Computed values

crystal & space group & case & method & remark & result & measured \\
\hline
GeSi$_4$ & No. 166 & -0.75% [1-100] uniaxial strain & DFT (PBE) & - & c-axis lattice parameter 47.82 angstrom; crystal density 2.937 g cm⁻³; average nearest-neighbor distance 2.371 angstrom; minimum distance from Ge to its nearest neighbors 2.392 angstrom; distance from germanium to the furthest atom in its first coordination sphere 2.483 angstrom; mean transverse normal strain 0.148 % & - \\
alpha-cristobalite SiO$_2$ & - & - & DFT (PBEsol) & doubtful & c-axis lattice parameter 7.040 angstrom & a = 4.97, c = 6.93 Å (α-cristobalite, 298 K) \\
SrFeCO$_2$ & No. 123 & ε$_{biax}$ = -2.4% in the (100) plane & DFT (PBEsol) & - & c-axis lattice parameter 3.530 angstrom; crystal density 5.572 g cm⁻³; average nearest-neighbor distance 2.027 angstrom; minimum distance from Sr to its nearest neighbors 2.627 angstrom; distance from strontium to the furthest atom in its first coordination sphere 2.814 angstrom; lattice strain Δd/d$_0$ of the (100) planes 1.980 % & - \\
FeCoAl$_2$As$_2$ & No. 166 & ε$_{biax}$ = -2% in the (11-20) plane & DFT (PBE) & - & c-axis lattice parameter 20.68 angstrom; crystal density 5.986 g cm⁻³; average nearest-neighbor distance 2.388 angstrom; minimum distance from Co to its nearest neighbors 2.368 angstrom; distance from cobalt to the furthest atom in its first coordination sphere 2.413 angstrom; lattice strain Δd/d$_0$ of the (11-20) planes 1.960 % & - \\
Hg$_5$Se$_2$Te$_3$ & No. 160 & ε$_{biax}$ = +1% in the (001) plane & DFT (PBE) & - & c-axis lattice parameter 55.82 angstrom; crystal density 7.375 g cm⁻³; average nearest-neighbor distance 2.785 angstrom; minimum distance from Te to its nearest neighbors 2.860 angstrom; distance from tellurium to the furthest atom in its first coordination sphere 2.884 angstrom; lattice strain Δd/d$_0$ of the (001) planes -0.729 % & - \\
CsAgF$_3$ & No. 140 & ε$_{biax}$ = -3.6% in the (100) plane & r2SCAN meta-GGA & - & c-axis lattice parameter 8.415 angstrom; crystal density 5.837 g cm⁻³; average nearest-neighbor distance 2.293 angstrom; minimum distance from Ag to its nearest neighbors 2.104 angstrom; distance from silver to the furthest atom in its first coordination sphere 2.104 angstrom; lattice strain Δd/d$_0$ of the (100) planes 4.369 % & unstrained CsAgF3 (tetragonal distorted perovskite, I4/mcm): a = 6.489, c = 8.52 Å \\
β-Li$_3$N & - & ε$_{biax}$ = +0.75% in the (10-10) plane & DFT-LDA & - & c-axis lattice parameter 6.206 angstrom; crystal density 1.793 g cm⁻³; average nearest-neighbor distance 2.013 angstrom; minimum distance from Li to its nearest neighbors 1.993 angstrom; distance from lithium to the furthest atom in its first coordination sphere 2.280 angstrom; lattice strain Δd/d$_0$ of the (10-10) planes -0.351 % & unstrained Li3N (P63/mmc): a = 3.552, c = 6.31 Å (experimental value quoted from Beister et al. 1988); unstrained Li3N (phase not stated): density 1.27 g/cm³ (hexagonal) \\
MgPb$_3$O$_4$ & No. 107 & - & rev-vdW-DF2 & doubtful & c-axis lattice parameter 9.616 angstrom & - \\
double perovskite La$_2$CrFeO$_6$ & No. 148 & +1.5% [1-100] uniaxial strain & DFT (PBEsol) & - & c-axis lattice parameter 13.25 angstrom; crystal density 6.862 g cm⁻³; average nearest-neighbor distance 2.032 angstrom; minimum distance from Cr to its nearest neighbors 1.929 angstrom; distance from chromium to the furthest atom in its first coordination sphere 1.943 angstrom; mean transverse normal strain -0.468 % & - \\
HgZnSnS$_4$ & No. 82 & -4.5% [110] uniaxial strain & DFT (PBEsol) & - & c-axis lattice parameter 10.93 angstrom; crystal density 5.251 g cm⁻³; average nearest-neighbor distance 2.365 angstrom; minimum distance from Sn to its nearest neighbors 2.418 angstrom; distance from tin to the furthest atom in its first coordination sphere 2.420 angstrom; mean transverse normal strain 1.119 % & - \\
In$_2$Al$_5$ & No. 166 & +2.4% [11-20] uniaxial strain & DFT (PBE) & - & c-axis lattice parameter 51.06 angstrom; crystal density 4.329 g cm⁻³; average nearest-neighbor distance 2.883 angstrom; minimum distance from In to its nearest neighbors 3.050 angstrom; distance from indium to the furthest atom in its first coordination sphere 3.341 angstrom; mean transverse normal strain -0.742 % & - \\
YSc2GaN4 & I4/mmm & -1% biaxial strain in the (100) plane & DFT (PBEsol) & - & c-axis lattice parameter 8.738 angstrom; crystal density 5.488 g cm⁻³; average nearest-neighbor distance 2.149 angstrom; minimum distance from Sc to its nearest neighbors 2.181 angstrom; distance from scandium to the furthest atom in its first coordination sphere 2.319 angstrom; lattice strain Δd/d$_0$ of the (100) planes 0.687 % & - \\